Within PET-OMat-S (machine-learned potential), S<sub>2</sub>SeTeZn<sub>4</sub> [P3m1] is found to have an energy of formation of -0.65 eV per atom.

Within PET-OMat-S (machine-learned potential), AuBiCuSn [P3m1] is found to have an energy of formation of -0.04 eV per atom.

HfMoO<sub>8</sub>Ti<sub>2</sub> [P2] was studied in PBEsol (remark: doubtful: it includes the strain energy of another functional's geometry), where its energy of formation equals -2.95 eV per atom.

AgCoCu<sub>2</sub> [Cmmm] was studied in PBE, where its energy of formation equals 0.26 eV per atom.

Within PBE, Ga3Al3As5Sb [P3m1] is found to have an energy of formation of -0.35 eV per atom.

Within PBE, Ag<sub>2</sub>AlAsIr<sub>2</sub> [P4mm] (remark: doubtful: it includes the strain energy of another functional's geometry) is found to have an energy of formation of -0.16 eV per atom.

TaB<sub>2</sub> (tantalum diboride) [P6<sub>3</sub>/mmc] was studied in r2SCAN, where its energy of formation equals -0.69 eV per atom. Experiment gives TaB2 (P6/mmm) a formation enthalpy of -188.7 kJ/mol, or -0.6519 eV/atom (298 K, fluorine bomb calorimetry).

Within PBEsol, Br<sub>5</sub>IPbRb<sub>2</sub>Sn [Pmmm] is found to have an energy of formation of -1.28 eV per atom.

Within PET-OMat-S (machine-learned potential), Ag<sub>2</sub>Ni<sub>3</sub>Ru<sub>5</sub> [Cmmm] is found to have an energy of formation of 0.45 eV per atom.

AlCSiTa [R3m] was studied in PET-OMat-S (machine-learned potential), where its energy of formation equals -0.17 eV per atom.

Within PBEsol, La<sub>2</sub>MoN<sub>2</sub>O<sub>2</sub> [P-6m2] is found to have an energy of formation of -1.75 eV per atom.

Within MS2, W2MoC3Si3 [I4mm] (remark: doubtful: it includes the strain energy of another functional's geometry) is found to have an energy of formation of 0.48 eV per atom.